| compound | symmetry | case | functional | remark | highest-frequency Γ mode without LO–TO splitting [cm⁻¹] | observed |
|---|---|---|---|---|---|---|
| NbPt3 | I4/mmm | - | PBEsol | without LO-TO splitting | 168 | - |
| ZrCuGaAl | Pmmm | - | HSE12s | without LO-TO splitting | 330 | - |
| ordered Sn1.5Si0.5Pb3 | R3m | - | PBEsol | without LO-TO splitting | 259 | - |
| TaVRu2 | P4/mmm | on the lattice of ZrVRu2 | HSE06 | without LO-TO splitting | 227 | - |
| CaILiTe | R3m | - | PET-OMat-S+D3(BJ) (machine-learned potential) | without LO-TO splitting | 342 | - |
| BBe2F2FrO3 | R32 | biaxially strained by -1% in the (0001) plane | PBEsol | without LO-TO splitting | 1307 | - |
| monoclinic GaTe | C2/m | - | rVV10 | without LO-TO splitting | 261 | highest zone-centre phonon 283 cm⁻¹ (monoclinic layered, single crystal, 300 K, micro-Raman) |
| Cs2HgS2 | I4/mmm | - | BEEF-vdW | without LO-TO splitting | 345 | - |
| Si | Ia-3 | - | modified Tersoff (force field) | without LO-TO splitting | 514 | Si (Fd-3m): highest zone-centre phonon 521 cm⁻¹ (at room temperature, by Raman spectroscopy) |
| AlMnSn | Pnma | biaxially strained by +0.8% in the (001) plane | PET-OMat-S (machine-learned potential) | without LO-TO splitting | 354 | - |
| Cu2GaSr | C2/m | - | HISS | without LO-TO splitting | 214 | - |
| AgAu3 | Pmm2 | P = 1.5 GPa | EAM (force field) | without LO-TO splitting | 155 | - |
| Al2As2Cs2S | C2/m | - | PBEsol | without LO-TO splitting | 402 | - |
| Co3CuNbTa | R3m | - | HSE06 | without LO-TO splitting | 412 | - |
| Au2GaZr | Fm-3m | - | PBEsol | without LO-TO splitting | 142 | - |
| NbNi | Cmcm | - | MACE-MPA-0 (machine-learned potential) | without LO-TO splitting | 208 | - |